Computed values

Crystal; Symmetry; Case; Functional; Remark; Volume [Å³/atom]; experiment
InGa3AlP5; R3m; +1.5% biaxial strain in the (0001) plane; r²SCAN; -; 21.9; -
CrVS4; P-6m2; -0.75% biaxial strain in the (0001) plane; LDA; doubtful; 15.1; -
L10 PdFe; P4/mmm; -; CHGNet 0.3.0 (machine-learned potential); doubtful: it relaxed to a cell whose proportions differ from the given one's by over 8%; 13.9; -
AuCu2Sn; P-6m2; -; LDA; -; 16.7; -
wurtzite CuCl; P63mc; -; GGA-PBE; -; 19.9; volume 21.25 Å³/atom (diffraction)
Ga5AlSb6; R3; -; PET-OMat-S (machine-learned potential); -; 30.1; -
LiInS2; P3m1; -; GGA-PBEsol; -; 22.4; LiInS2 (Pna21): volume 22.43 Å³/atom (diffraction)
HfNiSi4; R-3m; -; GGA-PBEsol; -; 15.2; -
MgZn3O4; P3m1; -1.6% uniaxial strain along [1-100]; PET-OMAD-S+D3(BJ) (machine-learned potential); -; 11.6; -
InSnTe2; P4/mmm; -; LDA; -; 29.2; -
BaSnHf2O6; P4/mmm; -; MACE-MPA-0 (machine-learned potential); -; 14.6; -
Sn2GeSi; Pmm2; -0.75% biaxial strain in the (100) plane; GFN1-xTB (tight binding); -; 27.4; -
Mn3Co3GaSi; P4mm; -; optB86b-vdW; -; 11.2; -
Sc2Ta2Al3GaSi4; C2; -2% biaxial strain in the (001) plane; GGA-PBE; -; 16.1; -
α-NiS; P63/mmc; +2.4% biaxial strain in the (11-20) plane; GGA-PBEsol; -; 13.0; unstrained NiS (P63/mmc): volume 13.71 Å³/atom (300 K, diffraction)
Pb2TiSnO6; P4/mmm; at 10 GPa; GGA-PBE; -; 12.6; -
SrMnTaO5; C2/c; -; PBE+U; -; 14.0; -
MoSiC2; P-4m2; -; GGA-PBE; -; 11.9; -
PdSeS; Pca2_1; -0.8% biaxial strain in the (001) plane; rev-vdW-DF2; -; 20.4; -
CSi3; P3m1; -; GGA-PBE; -; 14.8; -
Hf2TiSe4Te2; P3m1; -; rev-vdW-DF2; -; 25.1; -
BaAg2V2O7; I4/mmm; -; PBE+U; -; 13.1; -
NiCu7; Cmmm; -; LDA; -; 10.9; -
Zn2SnGeO6; R3; +1.5% biaxial strain in the (0001) plane; GGA-PBE; -; 11.0; -
Hg2SO4; P2/c; -2% biaxial strain in the (001) plane; r2SCAN+D3(BJ); -; 16.4; unstrained Hg2SO4 (P2/c): volume 16.59 Å³/atom (295 K, diffraction)
breithauptite (NiSb); P6_3/mmc; started as P63/mmc; r²SCAN; -; 17.1; volume 17.28 Å³/atom (diffraction)
Ru3PtPdNi; Pmm2; -; PET-OMat-S (machine-learned potential); -; 13.9; -
HfTa3Si2Ge2; Pm; -; r²SCAN; -; 16.2; -
Ta2W2Ge3Si5; Pm; +1.2% uniaxial strain along [001]; PET-OMAD-S (machine-learned potential); -; 14.5; -
MoGeSi; Cmmm; -; PET-MAD-S 1.6 (machine-learned potential); -; 14.1; -
B6P; R-3m; -; MACE-MPA-0 (machine-learned potential); -; 9.0; -
rock salt AlN; -; -1.5% biaxial strain in the (110) plane; GGA-PBE; -; 8.2; unstrained AlN (P63mc): volume 10.43 Å³/atom (diffraction)